First-principles data

Compound; Space group; Method; Remark; net magnetization [μB/atom]; expt.
Gd3MnO7; Cmcm; r2SCAN; -; 2.09; -
YIn(PO4)2; I-4m2; r2SCAN; -; 0.00; -
zinc-blende BeSe; F-43m; r2SCAN; -; 0.00; -
Be2GeSiP4; I-4; r2SCAN; -; 0.00; -
BaAlGe5O2N7; P1; r2SCAN; -; 0.00; -
Ba3S4I2; C2/m; r2SCAN+rVV10; -; 0.00; -
Cd2ZnTe2Se; Cmc2_1; r2SCAN; -; 0.00; -
rock-salt YN; -; r2SCAN+rVV10; -; 0.00; -
PoO2; Fm-3m; r2SCAN; -; 0.00; -
MnFeB2; P21/m; r2SCAN; -; 1.04; MnFeB2 (alloy, Pnma): saturation moment per atom = 0.6816 μB (magnetometry)
AgCuZnSnTe4; I-4; r2SCAN; -; 0.00; -
Ag2BeSnTe4; I-42m; HSEsol; -; 0.00; -
BaZn4GeAs2; P4/mmm; r2SCAN; -; 0.00; -
RuAl12; Im-3; r2SCAN; -; 0.00; -
Cu3NiCr8S16; R3m; r2SCAN; -; 0.69; -
Mn12Ge5; R32; r2SCAN; the magnetic order is undecided; 0.82; -
Cd3Se2S; Cc; r2SCAN+rVV10; -; 0.00; -
Rb2In2As2O; C2/m; r2SCAN+rVV10; -; 0.00; -
Y2Ir2Si; C2/c; r2SCAN; -; 0.00; -
B20 CrGe; -; PBEsol; -; 0.36; -
CrP3O9; Cc; HSE06; the magnetic order is undecided; 0.23; -
Cd2Sn2AsP3; C2; r2SCAN; -; 0.00; -
PdSeS; P2_12_12_1; r2SCAN; -; 0.00; -
BaPtH4; Immm; r2SCAN; -; 0.00; -
Fe2Ni3; I4/mmm; r2SCAN; -; 1.55; Fe0.4Ni0.6 (alloy, Fm-3m): saturation moment per atom = 1.5 μB (magnetisation)
Na2MgCl4; Pbam; r2SCAN+rVV10; -; 0.00; -
RbHgSb; P6_3/mmc; r2SCAN+rVV10; -; 0.00; -
Sr3Co2O6; R-3c; HSE06; the magnetic order is undecided; 0.00; saturation moment per atom = 0.4091 μB (powder, in a saturating field, SQUID magnetometry)
Hf2MoO6; P-1; r2SCAN+U; the magnetic order is undecided; 0.22; -
BaPtI6; R-3; r2SCAN; -; 0.00; -
C2H6TeSBr4; P-1; r2SCAN+rVV10; -; 0.00; -
Nb3In2C; P4132; r2SCAN; -; 0.00; -